At the LDA level, rhombohedral ordered In0.5Ga0.5O [R-3m, No. 166] (remark: doubtful: it includes the strain energy of another functional's geometry) shows a formation energy of -1.73 eV/atom.

At the PBEsol level, orthorhombic B2NiW2 [Immm, No. 71] shows a formation energy of -0.50 eV/atom.

At the SCAN level, rhombohedral Al3S2 [R32, No. 155] (remark: doubtful: it includes the strain energy of another functional's geometry) shows a formation energy of -0.21 eV/atom.

Experimentally, Al2Y (Fd-3m) has a formation enthalpy of -160.4 kJ/mol (Calvet calorimetry). At the PBEsol level, C15 Al2Y shows a formation energy of -0.55 eV/atom.

According to PBEsol, trigonal AuPt2Sc3 [P-3m1, No. 164] has a formation energy of -1.07 eV/atom.

As measured, InN (P63mc) has a formation enthalpy of -4.8 kcal/mol (298 K). According to LDA, rock-salt InN [Fm-3m, No. 225] has a formation energy of -0.01 eV/atom.

At the PBE+D3(BJ) level, hexagonal CdSiSr [P-6m2, No. 187] shows a formation energy of -0.33 eV/atom.

According to PET-MAD-S 1.6 (machine-learned potential), trigonal SiTaV [P3m1, No. 156] has a formation energy of 0.05 eV/atom.